Computed values

| Crystal | Symmetry | System | Method | Remark | Result | expt. |
|---|---|---|---|---|---|---|
| intermetallic TaW3Mo2 | Cm | - | EAM (force field) | - | bulk modulus 269 GPa | - |
| ZnS | Imm2 | neutral H interstitial, under +0.75% of biaxial strain in the (110) plane, 32-atom cell, Zn-rich | PBEsol | - | formation energy 2.3 eV | - |
| YSc3In2N6 (yttrium scandium indium nitride) | C2/m | - | PBEsol | - | formation energy -1.2 eV/atom | - |
| Cd2AsPSe6 | R3 | two-dimensional (2D) nanosheet, number of layers: 1 | rVV10 | doubtful | electron affinity 5.0 eV | - |
| ordered Si0.5Sn0.5(10-10) slab | P63mc | slab thickness 7.4 Å, H-passivated | HSE06@PBE | - | electron affinity 3.4 eV | - |
| MgZn2O3 (magnesium zinc oxide) | P63mc | neutral Mg-site vacancy, supercell size: 48 atoms | B3LYP | - | calculated widest gap near the Fermi level 2.138 eV; calculated gap between filled and empty levels 0.857 eV; net spin moment of the cell 2 μB; largest spin moment on one atom 0.486 μB | MgZn2O3 (alloy, P63mc): band gap 3.99 eV (film, optical transmission) |
| Ba2SbVO6 | Pm | - | PET-OMat-S (machine-learned potential) | doubtful: it relaxed to a cell whose proportions differ from the given one's by over 8% | bulk modulus 64 GPa | - |
| cubic SrTiO3 | Pm-3m | Ta substituting for Ti, 1 in 7 | rev-vdW-DF2 | doubtful: it includes the strain energy of another functional's geometry | substitution energy 0.6 eV | - |